Computed values

Fe2Mo [P63/mmc], +3% biaxial strain in the (10-10) plane
functional: GGA-PBEsol
remark: doubtful
volume: 12.2 Å^3/atom

SnPbSi2O8 [Pm]
functional: MACE-MPA-0 (machine-learned potential)
volume: 10.7 Å^3/atom

monoclinic IrPtGeSi [Pm], +1.2% biaxial strain parallel to (001)
functional: GGA-PBE
volume: 15.8 Å^3/atom

hexagonal La2NF2Br [P-6m2]
functional: PET-MAD-S 1.6 (machine-learned potential)
volume: 21.0 Å^3/atom

trigonal WMoS2Te2 [P3m1], +4.5% biaxial strain parallel to (0001)
functional: PBE+D3(BJ)
volume: 21.9 Å^3/atom

cubic CsPbI3, external pressure of 1 GPa
functional: DFT-LDA
volume: 44.5 Å^3/atom
experiment: CsPbI3 (Pnma) at ambient pressure: volume = 44.51 Å³/atom (295 K, diffraction)

HgZnSSe [R3m], +3% biaxial strain in the (0001) plane
functional: LAK
volume: 26.4 Å^3/atom

trigonal ScGaSb2 [P3m1]
functional: PET-OMAD-S (machine-learned potential)
volume: 31.4 Å^3/atom

MnFe2Ni3 [P2/m], +1% biaxial strain in the (001) plane
functional: MEAM (force field)
volume: 11.7 Å^3/atom

monoclinic In3PAsSb [Cm], +2.25% biaxial strain parallel to (001)
functional: PET-MAD-S 1.6 (machine-learned potential)
volume: 30.1 Å^3/atom

hexagonal Ba2AgAuBi2 [P-6m2], [0001] axis strained uniaxially by -2%
functional: DFT-LDA
volume: 30.3 Å^3/atom

orthorhombic CaCdAsCl [Pmm2], external pressure of 1 GPa
functional: SevenNet-0+D3(BJ) (machine-learned potential)
volume: 24.2 Å^3/atom